Simulation summary

At the r2SCAN meta-GGA level, ScGaAl$_2$N$_4$ (P$\bar{4}$2m, #111) (+0.5% (001) biaxial strain) shows a strain energy of 0.274 meV atom⁻¹ and a mean in-plane stress σ$_∥$ (positive = tensile) of 1.072 GPa.
According to MACE-MPA-0 (machine-learned potential), SrScPd$_2$Al (I$\bar{4}$m2, #119) has a formation energy per atom of -0.74 eV/atom.
At the HSE06 hybrid DFT level, P$_2$Te$_5$ (Fdd2, #43) shows a calculated E$_g$ (direct) of 1.315 eV.
At the r2SCAN meta-GGA level, L12 FePt3 (Pm-3m) (-1.6% biaxial strain in the (001) plane) (remark: not the ground state) shows a mean density of states in a window of roughly ±0.2 eV centred on E$_F$ of 0.711 states/eV per atom, a mean Fermi velocity ⟨v$_F$⟩ of 4.312 10⁵ m/s, a near-E$_F$ spin polarization of -25.85 %, a max. atomic spin moment m$_s$ of 3.557 μB, a strain energy of 6.626 meV atom⁻¹ and a mean in-plane stress σ$_∥$ (positive = tensile) of -4.968 GPa. In experiments on unstrained FePt3 (Cu3Au type, Pm-3m), the ordered moment is 3.3 μB (for Fe, atomically ordered, neutron diffraction).
According to rVV10, NbSn3S8 (P-3m1) (at 2 GPa) has a mean density of states in a window of roughly ±0.4 eV centred on E$_F$ of 0.325 states/eV per atom.
According to HSE06 hybrid DFT, BiNbO$_4$ (C2, #5) (remark: doubtful: two programs disagree under PBEsol) has a cell volume per atom of 15.5 Å³/atom. When BiNbO4 (P-1) is measured, the volume is 13.55 Å³/atom (diffraction).
According to SCAN+rVV10, MgZnSe$_2$ (R$\bar{3}$m, #166) (-3.6% biaxial (10$\bar{1}$0) strain at constant perpendicular cell length) has a strain energy of 31.94 meV atom⁻¹ and a mean in-plane stress σ$_∥$ (positive = tensile) of -7.843 GPa.
According to PBEsol+D3(BJ), Tl$_2$Se$_5$ (I4/m, #87) has a calculated E$_g$ (direct) of 0.880 eV.
At the DFT-LDA level, Mg$_3$NSb (Pm$\bar{3}$m, #221) shows a calculated E$_g$ of 0.84 eV. Experimentally, Mg3NSb (Pm-3m) has a smallest direct gap of 1.3 eV (film, 295 K, optical absorption onset).
According to PET-MAD-S 1.6 (machine-learned potential), PdAu$_2$Sn$_4$ (R$\bar{3}$m, #166) (+3% strain applied along the [0001] axis) has a frequency of the lowest Γ-point optical mode (negative values denote imaginary frequencies) of 31.68 1/cm.
According to GFN1-xTB (tight binding), Ag5BrI4 (I4/mmm) (-2% biaxial strain in the (110) plane) has a calculated E$_g$ (direct) of 2.713 eV.
At the rMS-RPBEl level, Na$_2$AcLuSe$_4$ (P2/m, #10) shows a cell volume per atom of 28.6 Å³/atom.
According to v2-sregTM, Fe$_4$Al$_3$ (I4/mmm, #139) (+1.5% strain applied along the [001] axis) has a calculated E$_g$ of 0.00 eV.
At the DFT (PBEsol) level, NbO2 (Pa-3) shows a frequency of the lowest Γ-point optical mode (negative values denote imaginary frequencies) of -161.5 1/cm.
According to r2SCAN meta-GGA, MgAlInS4 (P222) has a formation energy per atom of -1.22 eV/atom.
At the DFT (PBEsol) level, KRbAg$_2$O$_4$ (Amm2, #38) (under 7.5 GPa) (remark: without LO-TO splitting) shows a highest Γ-point phonon frequency of 623 1/cm.